First-principles data

| compound | space group | system | observed | method | remark | result |
|---|---|---|---|---|---|---|
| LiF | Fm-3m | - | - | r2SCAN | - | magnetic moment 0.00 μB/atom |
| Ca2AlAsO6 | No. 14 | - | - | r2SCAN | without LO-TO splitting | highest phonon wavenumber at q = 0 (without LO–TO splitting) 814 cm-1 |
| B2 VTc | - | - | volume 13.77 Å³/atom (diffraction) | r2SCAN | - | volume per atom 13.6 Å3/atom |
| Ca2LaH2F5 | No. 44 | - | - | r2SCAN | - | calculated E_gap 3.37 eV |
| cupric telluride | No. 216 | - | - | r2SCAN+rVV10 | - | plasma frequency anisotropy ω_p,mid/ω_p,max along the principal axes 1 |
| tantalum(IV) selenide | No. 12 | - | TaSe2 (P63/mmc): volume 21.75 Å³/atom (diffraction) | r2SCAN | - | volume per atom 23.2 Å3/atom |
| Cs14Zr7AsF39 | No. 143 | - | - | r2SCAN, of the electrons alone, at long wavelengths | - | RI 1.598; birefringence 0.169 |
| Rb2MoSe4 | Pnma | - | - | r2SCAN+rVV10 | - | formation energy -0.98 eV per atom |
| MgIn2Se4 | R-3m | - | - | a calculation of effective masses (r2SCAN on HSE06's structure, without spin-orbit coupling) | - | hole effective mass in the lightest direction 1.68 m_e; vertical energy spacing from the valence band edge to the next band below 0.29 eV; minimum interband spacing to the next-higher band over near-edge electron states 0.69 eV; smallest energy separation to the next band among states near the valence band maximum 0.00 eV; r2SCAN mean effective mass m* of the heavier carrier type 2.52 m_e |
| C15 YPt2 | - | compare: structure | - | LDA against the same structure | - | LDA energy relative to the lower-energy structure reported for its trial 3 meV per atom |
| Ba7Ga4Sb9 | No. 59 | - | - | r2SCAN+rVV10, for the best-conducting or the mean polarisation | above a zero of ε1 at 0.83 eV that is too damped to count | first plasmon energy E_p (best-conducting or mean polarisation) 11.43 eV |
| RbN4Cl | No. 115 | - | - | r2SCAN+rVV10 | - | volume per atom 27.6 Å3/atom |
| antiperovskite Ti3InN | - | - | - | r2SCAN+rVV10 | - | volume per atom 14.6 Å3/atom |
| iridarsenite (iridium diarsenide) | - | temperature: 300 | - | Boltzmann equation in PET-MAD, on a structure that the potential relaxed and DFT didn't | - | orientationally averaged κ_ph at T = 300 K from the BTE with MLIP force constants 25.15 W/m·K; lattice thermal conductivity (LTC) along the highest-LTC direction, MLFF-based BTE, 300 K 27.57 W/m·K; Boltzmann-transport lattice thermal conductivity κ_l along the poorest-conducting direction at 300 K from a machine-learned force field 22.44 W/m·K; anisotropy factor κ_lat(max)/κ_lat(min) at T = 300 K from the BTE with MLIP force constants 1.23; directionally averaged lattice thermal conductivity κ_L of the isotopically pure crystal at 300 K from the phonon BTE with an ML potential 25.25 W/m·K; average fractional linewidth Γ/ω at T = 300 K from the phonon BTE with an ML potential 0.3 % |
| Tl5Te3 | No. 140 | - | density 9.29 g/cm³ (Cr5B3 type, X-ray density, X-ray diffraction) | r2SCAN+rVV10 | - | mass density 9.19 g/cm³; E_hull (compound itself excluded from the hull) -28 meV per atom; cohesive energy per atom 2.75 eV per atom; Fermi-level density of states 0.31 per eV per atom |
| CsF5 | No. 44 | - | - | r2SCAN with independent particles and HSE06's gap, at long wavelengths | - | zero-frequency birefringence at the independent-particle level 0.568; long-wavelength refractive index (IPA) 1.74 |
| NbNS | No. 59 | - | - | r2SCAN+rVV10 | - | lowest zone-centre optical mode frequency -25 cm-1; highest optical phonon frequency for q → 0 including the nonanalytic term 729 cm-1 |
| Ti2B2C | No. 166 | - | - | r2SCAN | - | transport spin polarisation P_t (negative for minority spin) 0.0 % |
| CsPO2S | No. 2 | - | - | HSE06 | - | calculated E_gap 5.56 eV |
| SnCl3 | R3 | - | - | HSE06 | - | calculated direct gap E_g^dir 3.39 eV |
| Sc5B6 | P-6m2 | - | - | LDA | - | volume per atom 12.0 Å3/atom |
| beta-sodium tetrathiophosphate | - | - | - | r2SCAN | - | electronic dielectric permittivity ε_el (r2SCAN meta-GGA) 3.91 |
| magnesium tin nitride | No. 166 | - | - | r2SCAN | - | DOS effective mass of electrons m_de 0.201 m_e; effective electron mass m_n* in the direction of lowest mass 0.199 m_e; heaviest principal electron mass 0.221 m_e; smallest direct gap between the first and second conduction bands near the band edge 2.16 eV; m*_DOS,h 5.798 m_e; hole effective mass in the lightest direction 0.884 m_e |
| HfWSi | No. 189 | - | - | r2SCAN | - | volume per atom 16.4 Å3/atom |
| LiMgRhSn | No. 216 | - | - | r2SCAN | - | mass density 6.49 g/cm³; E_hull (compound itself excluded from the hull) -14 meV per atom; cohesive energy per atom 3.55 eV per atom; Fermi-level density of states 0.39 per eV per atom |
| KTaS2 | R-3m | - | - | r2SCAN | - | magnetic moment 0.00 μB/atom |
| NaLuMg(CN2)F4 | No. 62 | - | - | r2SCAN | - | volume per atom 14.0 Å3/atom |
| Ca2CdP2 | Cmc21 | - | - | r2SCAN, without spin-orbit coupling | - | average electron effective mass 0.46 m_e |
| Cs4SnSiP4 | C2 | - | - | r2SCAN | - | electronic dielectric permittivity ε_el (r2SCAN meta-GGA) 5.40 |
| YI3 | R-3 | - | formation enthalpy -599.3 kJ/mol (298 K) | r2SCAN+rVV10 | - | formation energy -1.62 eV per atom |
| Rb2AgAuH6 | No. 139 | - | - | an independent-particle absorption spectrum (r2SCAN, shifted to HSE06's gap) | - | ion-clamped dielectric constant within the independent-particle approximation (IPA) 4.56; zero-frequency birefringence at the independent-particle level 0.277; long-wavelength refractive index (IPA) 2.14; Abbe coefficient 6.0; variation of the optical absorption onset with polarisation 0.34 eV; calculated blueshift of the optical absorption onset from the electronic band gap 0.08 eV |
| Mn3GeS4 | No. 221 | - | - | r2SCAN+rVV10 | - | DOS effective mass of electrons m_de 0.67 m_e; effective electron mass m_n* in the direction of lowest mass 0.21 m_e; heaviest principal electron mass 0.21 m_e; splitting between the lowest and next conduction bands at the conduction band minimum 0.01 eV; m*_DOS,h 0.08 m_e; hole effective mass in the lightest direction 0.09 m_e |